Sc2AlN3 [Immm], (001) surface, 18.3 Å film
functional: LAK
ionization energy: 3.62 eV

ordered InAs0.6Sb0.4 [R3m, No. 160]
functional: MACE-MPA-0+D3(BJ) (machine-learned potential)
Voigt–Reuss–Hill shear modulus: 17.09 GPa
aggregate Young's modulus Y (VRH): 45.95 GPa
elastic tensor component C11: 79.63 GPa
elastic tensor component C12: 37.93 GPa
elastic tensor component C13: 32.02 GPa
elastic tensor component C33: 80.40 GPa

WZ aluminum arsenide(10-10) slab, 6.9 Å slab
functional: PET-OMAD-S (machine-learned potential)
specific surface energy: 0.69 J m-2

GeBi2Sb2Te7 [P3m1, No. 156]
functional: HSE06@PBE
calculated largest gap near E_F: 0.467 eV
calculated HOMO-LUMO gap: 0.467 eV

RuNi2Al3 [P2/m, No. 10]
functional: SCAN
density of states within about 0.4 eV of the Fermi energy: 0.385 states/eV per atom

B1 thallium chloride, neutral Cu at an interstitial site (Cu(i)), 32-atom host supercell
functional: DFT-PBEsol
maximum host-atom displacement: 0.421 Å

ordered Sn0.25Si0.75C [Amm2, No. 38]
functional: DFT-PBEsol
lattice constant a: 3.199 Å
length of lattice vector b: 6.418 Å
lattice parameter c: 9.073 Å

ordered In0.25Ga0.25Al0.5N(11-20) slab [P3m1, No. 156], 4.9 Å slab
functional: DFT-PBE
ionization energy: 5.24 eV

Ta2W2Mo(110) slab [I4mm, No. 107], 4.6 Å slab
functional: PET-MAD-S 1.6 (machine-learned potential)
specific surface energy: 3.07 J m-2

trirutile magnesium antimonate(100) slab, 9.4 Å slab
functional: r2SCAN+D4
remark: doubtful: it includes the strain energy of another functional's geometry
specific surface energy: 1.69 J m-2

ordered Mg0.5Zn0.5O [Cmmm, No. 65]
functional: DFT-PBEsol
volume: 12.4 Å³/atom

ordered Si0.5Ge0.25Sn0.25 [P3m1, No. 156], neutral Si-on-Sn antisite (Si(Sn)), 36-atom host supercell
functional: DFT-PBE
calculated HOMO-LUMO gap: 0.000 eV

GeCrTe3 [R-3, No. 148]
functional: DFT (LDA)
largest atomic spin magnetic moment: 3.426 Bohr magnetons
expt.: ordered moment = 3 μB (layered van der Waals crystal, ferromagnetic, single crystal, for Cr, 10 K, magnetization)

layered hexagonal AlN [P63/mmc], (0001) surface, 10.4 Å film
functional: DFT (LDA)
ionization energy: 5.64 eV
expt.: AlN (P63mc): ionisation energy = 9.5 eV (air-exposed epitaxial film, unchanged after sputter and anneal, synchrotron ARUPS)

Mn3InC [Pm-3m]
functional: PET-OMat-S (machine-learned potential)
Voigt–Reuss–Hill shear modulus: 58.76 GPa
aggregate Young's modulus Y (VRH): 149.9 GPa
elastic tensor component C11: 199.2 GPa
elastic tensor component C12: 67.74 GPa
elastic tensor component C44: 54.53 GPa
Poisson's ratio (Hill): 0.276

Al3InB2P2As4 [C2]
functional: PBE+D3(BJ)
remark: doubtful: it includes the strain energy of another functional's geometry
formation energy from the elements: -0.10 eV per atom

Ga2AsI [Cm, No. 8], two-dimensional (2D) nanosheet, number of layers: 1
functional: r2SCAN+D3(BJ)
average nearest-neighbor distance ⟨d_NN⟩: 2.528 Å
thickness excluding van der Waals radii: 5.807 Å
lattice constant a: 3.977 Å
length of lattice vector b: 22.98 Å

mercuric sulfate [Pmn2_1, No. 31]
functional: DFT (r2SCAN)
calculated largest gap near E_F: 2.722 eV
calculated HOMO-LUMO gap: 1.990 eV
expt.: band gap = 4.13 eV (298 K, UV-Vis-NIR transmittance)

GdZnSi [P-6m2, No. 187]
functional: DFT-PBEsol
volume: 19.4 Å³/atom

omega-phase titanium, neutral vacancy (V(Ti)) (14-fold site), 36 atoms per supercell, pure elements as reference
functional: PET-OMat-S (machine-learned potential)
formation enthalpy: 2.79 eV

SnPtTeSSe2, two-dimensional (2D) nanosheet
functional: DFT-PBE
remark: doubtful
EA: 4.39 eV

Sn3S2Se4 [Cm], sheet, 1 layer
functional: r2SCAN+rVV10
remark: doubtful: it includes the strain energy of another functional's geometry
formation energy from the elements: -0.41 eV per atom

MoSeTe [Cm], sheet, 1 layer
functional: rev-vdW-DF2
cleavage energy: 0.42 J m-2

ordered In0.8Ga0.2As(100) slab [Imm2, No. 44], 8.6 Å slab
functional: DFT (r2SCAN)
EA: 4.03 eV

Mg [Fm-3m], (001) surface, 11.3 Å film
functional: DFT-PBEsol
calculated energy gap: 0.00 eV
expt.: bulk Mg (phase not stated): band gap = 0 eV (a metal, no gap)

ordered Ga0.25Al0.75N [R-3m, No. 166]
functional: HSE06@PBE
calculated largest gap near E_F: 4.189 eV
calculated HOMO-LUMO gap: 4.189 eV
expt.: Ga0.25Al0.75N (alloy, wurtzite, P63mc): band gap = 5.25 eV (film, 300 K, deep-UV photoluminescence)

CoRu [P4/mmm, No. 123]
functional: DFT (r2SCAN)
net spin moment: 0.84 μ_B/atom

AgCuSn, (001)-oriented film, thickness: approx. 13 Å
functional: DFT (r2SCAN)
vacuum work function: 4.53 eV

titanium digermanide, (010)-oriented film, thickness ≈ 11 Å, Si substituted for the outermost Ge
functional: DFT-PBE
density of states within about 0.2 eV of the Fermi energy: 0.523 states/eV per atom

IrNiSi2(100) slab [Pmn2_1, No. 31], 3.5 Å slab
functional: DFT (r2SCAN)
density of states within about 0.2 eV of the Fermi energy: 0.680 states/eV per atom

Ga3PAs2(100) slab [Pmn2_1, No. 31], 7.9 Å slab
functional: DFT-PBEsol
calculated energy gap: 0.99 eV

ordered KTa0.5Nb0.5O3 [P4/mmm, No. 123], neutral O-site vacancy (V(O)) (next to 2 Nb), 30 atoms per supercell, pure elements as reference
functional: SevenNet-l3i5 (machine-learned potential)
formation enthalpy: 4.83 eV